compound & space group & observed & method & mean atomic volume [Å3/atom] \\
\hline
Ta3Ir12Ge2 & P21/m & - & r2SCAN & 15 \\
LiGaO$_{2}$ & I4$_{1}$/amd & LiGaO2 (Pna21): volume = 10.75 Å³/atom (diffraction) & HSE06 & 9 \\
PbSb2O6-type CaSb$_{2}$O$_{6}$ & - & volume = 13.27 Å³/atom (294 K, diffraction) & PBE0 & 13 \\
PbHfGe$_{4}$O$_{12}$ & C2/m & - & r2SCAN+rVV10 & 10 \\